First-principles data

formula	symmetry	case	method	remark	result	experimental value
Sr4Cl5F3	P-43m, cubic	-	r2SCAN	-	electron effective mass 0.46 m_0	-
GaAl2N3	P3m1, trigonal	biaxially strained by +2% in the (11-20) plane, cell otherwise fixed	PBEsol	-	static εr 9.5	-
Al2NP	P-4m2	-	revPBE	-	ΔHf -0.74 eV atom⁻¹	-
MgTiGeO5	Amm2, orthorhombic	(010)-plane biaxial strain: -1.2%	PBEsol	-	a-axis length 9.763 angstrom; lattice parameter b 3.719 angstrom; lattice parameter c 9.614 angstrom; ρ_calc 4.277 g cm⁻³; average nearest-neighbor distance ⟨dNN⟩ 1.877 angstrom; shortest Mg nearest-neighbour distance 1.941 angstrom	-
CaGa2Se4	I-4, tetragonal	-	PET-OMAD-S (machine-learned potential)	-	frequency of the lowest Γ-point optical mode (negative values denote imaginary frequencies) 72.50 cm-1	-
Cs3Cu2FeF9	P4/mmm, tetragonal	-	r2SCAN	-	largest local magnetic moment (spin contribution) 4.210 μB	-
Na5LiS6	Amm2, orthorhombic	-	PET-OMat-S+D3(BJ) (machine-learned potential)	-	frequency of the lowest Γ-point optical mode (negative values denote imaginary frequencies) -46.03 cm-1	-
Sn5C3Ge2	I-4m2, tetragonal	at 3 GPa	r2SCAN	-	DOS near EF (about ±0.2 eV) 0.112 states/eV per atom	-
MgIn3	P4/mmm, tetragonal	optimized from a Cmmm geometry	PBE+D3(BJ)	-	ΔHf -0.05 eV atom⁻¹	-
Fe2OF3	Pmn21	-	PBE	not the ground state; doubtful	total magnetic moment per atom 1.50 μB per atom	-
1T-HfS2	-	[1-100] axis strained uniaxially by -1%	HSE06@PBE	-	calculated smallest valence-to-conduction band gap at the same k-point 2.785 eV	-
CuAlO2	P3m1	-	r2SCAN+D3(BJ)-ATM	-	V/N 10.9 Å³ per atom	CuAlO2 (R-3m): volume = 10.04 Å³/atom (diffraction)
Ge2Si3	R-3m	+3% biaxial strain in the (11-20) plane	LDA	-	strain energy per atom 22.02 meV/atom; mean in-plane stress σ∥ (positive = tensile) 5.511 GPa	-
Li2TaSbO6	R3, rhombohedral	at 9 GPa	PBE	-	static εr 20.9	-
ordered Sc0.6Ga0.4N	C2/m, monoclinic	(100)-plane biaxial strain: -1.5%	PBEsol	-	hole conductivity effective mass (directional harmonic mean) 0.443 m_0; strain energy per atom 6.811 meV/atom; mean in-plane stress σ∥ (positive = tensile) -6.873 GPa	-
K4HF3	P4/mmm, tetragonal	-	PBEsol	-	ρ_calc 2.311 g cm⁻³; average nearest-neighbor distance ⟨dNN⟩ 2.655 angstrom; a-axis length 3.790 angstrom; lattice parameter c 10.72 angstrom; mean bond length between the F site and its 6 nearest neighbours 2.675 angstrom	-